Simulation summary

Ti2TaWN2 (P4mm) was studied in PET-OMat-S (machine-learned potential), where its elastic stiffness constant C44 equals 80.10 GPa, its Poisson's ratio (Voigt–Reuss–Hill average) equals 0.311, its vL (polycrystal) equals 5.554 km/s, its transverse acoustic velocity vT in polycrystalline form equals 2.911 km/s and its Debye temperature (elastic) equals 417.4 K.
NaTaAs2 (R-3m) was studied in SevenNet-l3i5 (machine-learned potential), where its elastic stiffness constant C44 equals 19.58 GPa, its Poisson's ratio (Voigt–Reuss–Hill average) equals 0.333, its vL (polycrystal) equals 3.075 km/s, its transverse acoustic velocity vT in polycrystalline form equals 1.539 km/s and its Debye temperature (elastic) equals 185.0 K.
Nb3MoN4 (P-6m2) was studied in PET-OMat-S (machine-learned potential), where its elastic stiffness constant C44 equals 176.8 GPa, its Poisson's ratio (Voigt–Reuss–Hill average) equals 0.279, its vL (polycrystal) equals 8.050 km/s, its transverse acoustic velocity vT in polycrystalline form equals 4.457 km/s and its Debye temperature (elastic) equals 670.8 K.
Within PET-OMAD-S (machine-learned potential), InB3P4 (P-4m2) is found to have an elastic stiffness constant C44 of 80.73 GPa, a Poisson's ratio (Voigt–Reuss–Hill average) of 0.256, an empirical-model Hv of 11.09 GPa, a vL (polycrystal) of 7.529 km/s, a transverse acoustic velocity vT in polycrystalline form of 4.314 km/s and a Debye temperature (elastic) of 588.4 K.
scheelite SrWO4 (I41/a) was studied in PET-OMAD-S (machine-learned potential), where its elastic stiffness constant C44 equals 29.98 GPa, its Poisson's ratio (Voigt–Reuss–Hill average) equals 0.310, its vL (polycrystal) equals 4.131 km/s, its transverse acoustic velocity vT in polycrystalline form equals 2.169 km/s and its Debye temperature (elastic) equals 296.7 K.
Within DFT-PBEsol, TaWMo2 (Fm-3m) is found to have an elastic stiffness constant C44 of 105.5 GPa, an isotropically averaged Drude plasma energy of 7.613 eV, a direction-averaged ρλ of 7.322 10⁻¹⁶ Ω m², a Poisson's ratio (Voigt–Reuss–Hill average) of 0.304, a vL (polycrystal) of 5.505 km/s and a transverse acoustic velocity vT in polycrystalline form of 2.920 km/s.
K2PdC2 (P-3m1) was studied in PET-OMAD-S (machine-learned potential), where its elastic stiffness constant C44 equals 5.32 GPa and its Poisson's ratio (Voigt–Reuss–Hill average) equals 0.312.
Within GFN1-xTB (tight binding), TiS (titanium monosulfide) (P4/nmm) is found to have an elastic stiffness constant C44 of -211.5 GPa.
Within DFT-PBEsol, delta′-LiAl3 (Pm-3m) is found to have an elastic stiffness constant C44 of 42.79 GPa, a Poisson's ratio (Voigt–Reuss–Hill average) of 0.234, a vL (polycrystal) of 7.425 km/s, a transverse acoustic velocity vT in polycrystalline form of 4.378 km/s and a Debye temperature (elastic) of 573.0 K.
Within PET-MAD-S 1.6 (machine-learned potential), AgAl6 (R-3) is found to have an elastic stiffness constant C44 of 40.01 GPa, a Poisson's ratio (Voigt–Reuss–Hill average) of 0.308, a vL (polycrystal) of 6.038 km/s, a transverse acoustic velocity vT in polycrystalline form of 3.177 km/s and a Debye temperature (elastic) of 419.4 K.
In experiments on CsF (Fm-3m) at ambient pressure, the Poisson's ratio is 0.318 (Voigt-Reuss-Hill average of Haussühl's measured elastic constants) and the Debye temperature is 245 K. In experiments on CsF (NaCl structure, Fm-3m) at ambient pressure, the C44 is 7.03 GPa. rock-salt cesium fluoride (at a pressure of 3 GPa) was studied in DFT-PBE, where its elastic stiffness constant C44 equals 6.59 GPa, its Poisson's ratio (Voigt–Reuss–Hill average) equals 0.353, its vL (polycrystal) equals 3.204 km/s, its transverse acoustic velocity vT in polycrystalline form equals 1.526 km/s and its Debye temperature (elastic) equals 173.5 K.
Experimentally, GeO2 (P42/mnm) has a C44 of 161.5 GPa (rutile structure, 298 K), a Poisson's ratio of 0.26 (tetragonal), a longitudinal speed of sound of 8.56 km/s (rutile, 298 K), a transverse speed of sound of 4.85 km/s (rutile, polycrystal) and a Debye temperature of 870 K (tetragonal). rutile germanium dioxide (P42/mnm) was studied in PET-OMAD-S (machine-learned potential), where its elastic stiffness constant C44 equals 145.6 GPa, its Poisson's ratio (Voigt–Reuss–Hill average) equals 0.263, its vL (polycrystal) equals 8.050 km/s, its transverse acoustic velocity vT in polycrystalline form equals 4.563 km/s and its Debye temperature (elastic) equals 715.2 K.
Experimentally, CuZn (Pm-3m) has a C44 of 82.4 GPa (single crystal) and a Poisson's ratio of 0.356 (298 K, adiabatic, Hill average of single-crystal elastic constants, ultrasonic). β-brass (CuZn) was studied in DFT-r2SCAN, where its elastic stiffness constant C44 equals 98.98 GPa, its isotropically averaged Drude plasma energy equals 9.887 eV, its direction-averaged ρλ equals 7.109 10⁻¹⁶ Ω m² and its Poisson's ratio (Voigt–Reuss–Hill average) equals 0.361.
NaTlO2 (R-3m) was studied in PET-OMAD-S (machine-learned potential), where its elastic stiffness constant C44 equals 31.02 GPa, its Poisson's ratio (Voigt–Reuss–Hill average) equals 0.285, its vL (polycrystal) equals 4.036 km/s, its transverse acoustic velocity vT in polycrystalline form equals 2.213 km/s and its Debye temperature (elastic) equals 308.3 K.
As measured, AlP (F-43m) has a Debye temperature of 687 K (300 K). As measured, AlP (zincblende, F-43m) has a Knoop hardness of 500 kgf/mm² (300 K). Within PET-OMAD-S (machine-learned potential), wurtzite aluminum phosphide (P63mc) is found to have an elastic stiffness constant C44 of 33.35 GPa, a Poisson's ratio (Voigt–Reuss–Hill average) of 0.290, an empirical-model Hv of 6.077 GPa, a vL (polycrystal) of 7.606 km/s, a transverse acoustic velocity vT in polycrystalline form of 4.139 km/s and a Debye temperature (elastic) of 502.4 K.
Measurements on LaH2 (Fm-3m) find a Debye temperature of 348 K (calorimetric, low-temperature heat capacity). cubic lanthanum dihydride was studied in DFT (LDA), where its elastic stiffness constant C44 equals 47.78 GPa, its Poisson's ratio (Voigt–Reuss–Hill average) equals 0.298, its vL (polycrystal) equals 4.569 km/s, its transverse acoustic velocity vT in polycrystalline form equals 2.453 km/s and its Debye temperature (elastic) equals 335.7 K.
Within PET-OMat-S (machine-learned potential), AuAg2Ga (P-6m2) is found to have an elastic stiffness constant C44 of 24.90 GPa, a Poisson's ratio (Voigt–Reuss–Hill average) of 0.385, a vL (polycrystal) of 3.205 km/s, a transverse acoustic velocity vT in polycrystalline form of 1.385 km/s and a Debye temperature (elastic) of 178.7 K.
Within PET-OMAD-S (machine-learned potential), Li2CuP (P63/mmc) is found to have an elastic stiffness constant C44 of 30.52 GPa, a Poisson's ratio (Voigt–Reuss–Hill average) of 0.200, a vL (polycrystal) of 6.021 km/s, a transverse acoustic velocity vT in polycrystalline form of 3.689 km/s and a Debye temperature (elastic) of 514.0 K.
Within DFT-PBEsol, Sn2GeSi (P-4m2) (uniaxially strained by +1% along [001]) is found to have an elastic stiffness constant C44 of 40.54 GPa, a strain energy Es of 0.523 meV atom⁻¹, a Poisson's ratio (Voigt–Reuss–Hill average) of 0.253, a vL (polycrystal) of 4.430 km/s, a transverse acoustic velocity vT in polycrystalline form of 2.549 km/s and a Debye temperature (elastic) of 278.2 K.
Within DFT-r2SCAN, TaWNbRu (F-43m) is found to have an elastic stiffness constant C44 of 99.21 GPa, an isotropically averaged Drude plasma energy of 3.519 eV, a direction-averaged ρλ of 20.89 10⁻¹⁶ Ω m², a Poisson's ratio (Voigt–Reuss–Hill average) of 0.299, a vL (polycrystal) of 5.376 km/s and a transverse acoustic velocity vT in polycrystalline form of 2.876 km/s.
Experimentally, BN (F-43m) has a C44 of 480 GPa, a Poisson's ratio of 0.12 (single crystal, dense-aggregate value from single-crystal elastic constants), a Vickers hardness of 63 GPa, a longitudinal speed of sound of 16420 m/s, or 16.42 km/s (zincblende, orientational average, from measured elastic moduli), a transverse speed of sound of 11200 m/s (zinc blende, orientational average, inelastic X-ray scattering) and a Debye temperature of 1700 K (zincblende). Within DFT-PBEsol, BN (boron nitride) (F-43m) is found to have an elastic stiffness constant C44 of 456.2 GPa, a Poisson's ratio (Voigt–Reuss–Hill average) of 0.123, an empirical-model Hv of 58.62 GPa, a vL (polycrystal) of 16.04 km/s, a transverse acoustic velocity vT in polycrystalline form of 10.51 km/s and a Debye temperature (elastic) of 1901 K.
WPtGe2 (Fm-3m) was studied in DFT-r2SCAN, where its elastic stiffness constant C44 equals 49.49 GPa, its isotropically averaged Drude plasma energy equals 5.139 eV, its direction-averaged ρλ equals 15.56 10⁻¹⁶ Ω m², its Poisson's ratio (Voigt–Reuss–Hill average) equals 0.343, its vL (polycrystal) equals 4.496 km/s and its transverse acoustic velocity vT in polycrystalline form equals 2.196 km/s.
Within PET-OMAD-S (machine-learned potential), IrCu (P4/mmm) is found to have an elastic stiffness constant C44 of 99.84 GPa, a Poisson's ratio (Voigt–Reuss–Hill average) of 0.343, a vL (polycrystal) of 4.562 km/s, a transverse acoustic velocity vT in polycrystalline form of 2.229 km/s and a Debye temperature (elastic) of 318.3 K.
AgCuAl2 (P4/mmm) was studied in PET-OMat-S (machine-learned potential), where its elastic stiffness constant C44 equals 12.44 GPa, its Poisson's ratio (Voigt–Reuss–Hill average) equals 0.399, its vL (polycrystal) equals 4.394 km/s, its transverse acoustic velocity vT in polycrystalline form equals 1.805 km/s and its Debye temperature (elastic) equals 245.8 K.
In experiments on TaNb (alloy, Im-3m), the Debye temperature is 260 K (calorimetric, low-temperature specific heat). TaNb (P4/nmm) was studied in PET-OMAD-S (machine-learned potential), where its elastic stiffness constant C44 equals 19.62 GPa, its Poisson's ratio (Voigt–Reuss–Hill average) equals 0.434, its vL (polycrystal) equals 3.840 km/s, its transverse acoustic velocity vT in polycrystalline form equals 1.312 km/s and its Debye temperature (elastic) equals 170.7 K.
Heusler LiAg2Sn was studied in DFT-PBEsol, where its elastic stiffness constant C44 equals 47.28 GPa and its Poisson's ratio (Voigt–Reuss–Hill average) equals 0.371.
LaCdGe (P63mc) was studied in PET-OMAD-S (machine-learned potential), where its elastic stiffness constant C44 equals 44.07 GPa, its Poisson's ratio (Voigt–Reuss–Hill average) equals 0.255, its vL (polycrystal) equals 3.963 km/s, its transverse acoustic velocity vT in polycrystalline form equals 2.273 km/s and its Debye temperature (elastic) equals 256.8 K.
CaAl2Si2-type BaMg2As2 (P-3m1) was studied in PET-OMAD-S (machine-learned potential), where its elastic stiffness constant C44 equals 38.13 GPa, its Poisson's ratio (Voigt–Reuss–Hill average) equals 0.218, its vL (polycrystal) equals 4.627 km/s, its transverse acoustic velocity vT in polycrystalline form equals 2.778 km/s and its Debye temperature (elastic) equals 306.9 K.
Within SevenNet-l3i5 (machine-learned potential), Ti2RuAl (P4/mmm) is found to have an elastic stiffness constant C44 of 27.72 GPa, a Poisson's ratio (Voigt–Reuss–Hill average) of 0.422, a vL (polycrystal) of 5.592 km/s, a transverse acoustic velocity vT in polycrystalline form of 2.050 km/s and a Debye temperature (elastic) of 279.5 K.
As measured, CuBr (F-43m) has a C44 of 14.7 GPa, a longitudinal speed of sound of 3.33 km/s (single crystal, low temperature, resonant Brillouin scattering) and a Debye temperature of 161 K (single crystal, calorimetric, adiabatic calorimetry from 5 K). Within DFT-PBEsol, γ-copper(I) bromide is found to have an elastic stiffness constant C44 of 18.07 GPa, a Poisson's ratio (Voigt–Reuss–Hill average) of 0.399, a vL (polycrystal) of 3.614 km/s, a transverse acoustic velocity vT in polycrystalline form of 1.485 km/s and a Debye temperature (elastic) of 179.3 K.
Within PET-OMAD-S (machine-learned potential), SrAs (P-62m) is found to have an elastic stiffness constant C44 of 27.63 GPa, a Poisson's ratio (Voigt–Reuss–Hill average) of 0.266, a vL (polycrystal) of 3.965 km/s, a transverse acoustic velocity vT in polycrystalline form of 2.238 km/s and a Debye temperature (elastic) of 238.8 K.
B2 ScRu (Pm-3m) was studied in DFT-PBEsol, where its elastic stiffness constant C44 equals 47.91 GPa, its Poisson's ratio (Voigt–Reuss–Hill average) equals 0.337, its vL (polycrystal) equals 5.535 km/s, its transverse acoustic velocity vT in polycrystalline form equals 2.745 km/s and its Debye temperature (elastic) equals 364.7 K.